Simulation summary

* NiBi2O6 (P42/mnm), spins alternating (001) planes: WC net magnetization 0.00 μB/atom
* tetragonal Mn2Zr2CSn2 (#139), same cell size and shape as Mn2Zr2CGe2: DFT-r2SCAN net magnetization 0.90 μB/atom
* hexagonal Ni7Sn (#187): DFT-HSE06 net magnetization 0.63 μB/atom
* tetragonal VRuCoGa (#99): DFT (LDA) net magnetization 0.00 μB/atom [experiment: VRuCoGa (alloy, Pm-3m): saturation moment per atom = 0.21 μB (5 K, VSM magnetisation isotherm up to 40 kOe)]
* VSn2PtSe8 (P3m1), -1.6% uniaxial strain along [0001]: DFT-HSE06 net magnetization 0.09 μB/atom
* tetragonal TiCoIrAg (#93): DFT-r2SCAN (remark: doubtful) net magnetization 0.25 μB/atom
* orthorhombic VMnIrAu (#47): optB88-vdW (remark: doubtful) net magnetization 0.42 μB/atom
* Ta5VPtSb (Pmm2): DFT-r2SCAN net magnetization 0.27 μB/atom
* triclinic Sn2VTe4 (#2): DFT-HSE06 net magnetization 0.00 μB/atom
* tetragonal Ta2FeCu (#123): AM05 net magnetization 0.22 μB/atom
* tetragonal Ir4CoAl5 (#123), (001) in-plane biaxial strain of +2.4%: MS2 net magnetization 0.06 μB/atom
* MnV2O2F8 (C2/m), at 1 GPa: r²SCANh net magnetization 0.38 μB/atom